Formula  Space group  Case  Theory  Remark  Result  experimental value
Al$_2$Ga$_2$Pd$_2$Sc$_3$  No. 6  -  TPSS  doubtful: it includes the strain energy of another functional's geometry  alloy formation enthalpy from the P$\bar{6}$ parent compounds Sc$_3$Pd$_2$Ga$_4$ and Sc$_3$Pd$_2$Al$_4$ -22.41 meV/atom  -
Ge$_3$La$_2$Zn$_6$  No. 189  (10$\bar{1}$0) surface plane, thickness t = 19.7 Å  BEEF-vdW  -  DOS within ~0.2 eV of E$_F$ 0.281 states/eV per atom  -
AlAs$_4$BGa$_2$  No. 160  neutral vacant aluminum site, 72-atom supercell, elemental reference states  LDA  doubtful: it includes the strain energy of another functional's geometry  formation energy E$_f$ 3.0 eV  -
BaPdS$_6$  No. 2  -  HSE06  -  mean atomic volume 30 A^3/atom  -
Ag$_4$RuY$_5$  No. 123  (110) surface plane, thickness t = 9.9 Å  MACE-MPA-0 (machine-learned potential)  -  surface energy γ 1.0 J/m²  -
ClHgIn  No. 139  cadmium incorporated on the indium sublattice, sublattice concentration 1/10  rVV10  -  substitutional energy 0.7 eV  -
CsMnBr3  P63/mmc  -  r2SCAN  not the ground state  largest single-site spin moment (m$_{max}$) 4.599 μB  ordered moment = 3.3 μB (for Mn, extrapolated to 0 K, by neutron scattering)
AsGa$_3$Sb$_2$  No. 25  -  HSE06  -  theoretical maximum bandgap in the neighbourhood of the Fermi energy 0.607 eV; theoretical HOMO-LUMO gap 0.607 eV  -
InSn$_3$Te$_4$  No. 123  germanium incorporated on the tin sublattice (site 1 of 2), sublattice concentration 1/12  r2SCAN  -  DOS within ~0.4 eV of E$_F$ 0.239 states/eV per atom  -
Hf4Zr2VSb2  Amm2  -  MACE-MPA-0 (machine-learned potential)  -  mean atomic volume 21 A^3/atom  -
AgGaIn$_2$Sc$_4$  No. 166  -  r2SCAN  -  a-axis length 4.912 Å; c-axis length 24.06 Å; calculated density 5.817 g/cc; average nearest-neighbor distance 2.970 Å; min. internuclear distance 2.943 Å  -
AuIr$_2$Sc$_4$  No. 166  -  AM05  -  DOS within ~0.4 eV of E$_F$ 0.585 states/eV per atom  -
Al$_2$N$_2$Ti$_3$V  No. 156  -  PET-MAD-S 1.6 (machine-learned potential)  -  heat of formation -1.2 eV per atom  -
CoGePt  No. 156  neutral vacant cobalt site (14-fold site), 36 atoms/cell  PBEsol  doubtful: the cells may be in different spin or electronic states, so their differences needn't come from the stated change  spin polarization around the Fermi energy -4.88 %; total spin moment per cell 1.588 μB; largest single-site spin moment (m$_{max}$) 0.775 μB  -
Pd$_2$Pt$_5$Sc  No. 139  -  vdW-DF-C09  -  DOS within ~0.4 eV of E$_F$ 0.910 states/eV per atom  -
C15 TaV2  Fd-3m  Pb substituting for Ta, 1 in 8  PBEsol  -  DOS within ~0.4 eV of E$_F$ 1.071 states/eV per atom  -